{"formula": "Ga2Se", "sg": "P-1, no. 2", "xc": "r2SCAN+rVV10", "average volume per atom [Å³ per atom]": 22.7}
{"formula": "orthorhombic Gd2TiO5", "xc": "r2SCAN", "average volume per atom [Å³ per atom]": 13.9}
{"formula": "ScTiSbO6", "sg": "Pna21, no. 33", "xc": "r2SCAN+rVV10", "average volume per atom [Å³ per atom]": 11.2}
{"formula": "AgCuZnGeTe4", "sg": "I-4, no. 82", "xc": "r2SCAN+rVV10", "average volume per atom [Å³ per atom]": 28.4}
{"formula": "LiMg2Si4N7", "sg": "P21, no. 4", "xc": "HSE06", "average volume per atom [Å³ per atom]": 10.1}
{"formula": "La2PdIrO6", "sg": "P-1, no. 2", "xc": "r2SCAN", "average volume per atom [Å³ per atom]": 13.5}
{"formula": "CoVWN4", "sg": "P3m1, no. 156", "xc": "r2SCAN", "average volume per atom [Å³ per atom]": 10.2}
{"formula": "Mn4AlSnGe", "sg": "I4/mmm, no. 139", "xc": "r2SCAN", "average volume per atom [Å³ per atom]": 15.6}
{"formula": "Ag2Te", "sg": "Pnma, no. 62", "case": "no spin", "xc": "r2SCAN+rVV10", "average volume per atom [Å³ per atom]": 22.6, "expt.": "Ag2Te (P21/c): volume 22.56 Å³/atom (297 K, diffraction)"}
{"formula": "BaZnAl2S5", "sg": "P21", "xc": "r2SCAN", "average volume per atom [Å³ per atom]": 24.3}
{"formula": "CoInSn2", "sg": "Immm", "xc": "r2SCAN", "average volume per atom [Å³ per atom]": 21.3}
{"formula": "HfIrSiTe6", "sg": "P21/m", "xc": "r2SCAN+rVV10", "average volume per atom [Å³ per atom]": 28.1}
{"formula": "MnGaSi", "sg": "I4/mmm, no. 139", "xc": "r2SCAN", "average volume per atom [Å³ per atom]": 14.1}
{"formula": "SrBiNbO5", "sg": "P21/c, no. 14", "xc": "r2SCAN+rVV10", "average volume per atom [Å³ per atom]": 16.0}
{"formula": "Cr2ZrGeTe6", "sg": "Fdd2, no. 43", "xc": "r2SCAN+rVV10", "average volume per atom [Å³ per atom]": 28.0}
{"formula": "HfSn3", "sg": "Pmma, no. 51", "xc": "r2SCAN", "average volume per atom [Å³ per atom]": 24.6}
{"formula": "SrMn(CO3)2", "sg": "P21, no. 4", "xc": "r2SCAN+U", "average volume per atom [Å³ per atom]": 11.8}
{"formula": "ZnAlGeN3", "sg": "P21, no. 4", "xc": "r2SCAN", "average volume per atom [Å³ per atom]": 11.1}
{"formula": "SrAu4S3", "sg": "C2/m, no. 12", "xc": "r2SCAN", "average volume per atom [Å³ per atom]": 25.1}
{"formula": "Ni3Pd5Te", "sg": "C2/m, no. 12", "xc": "r2SCAN", "average volume per atom [Å³ per atom]": 14.6}
{"formula": "HfNiAs2", "sg": "R-3m, no. 166", "xc": "r2SCAN+rVV10", "average volume per atom [Å³ per atom]": 16.7}
{"formula": "CrF3", "sg": "I4/mcm, no. 140", "xc": "r2SCAN+U", "average volume per atom [Å³ per atom]": 13.1}
{"formula": "NaAtF6", "sg": "R-3", "xc": "r2SCAN", "average volume per atom [Å³ per atom]": 16.4}
{"formula": "HfWO5", "sg": "P-1, no. 2", "xc": "r2SCAN+rVV10", "average volume per atom [Å³ per atom]": 12.8}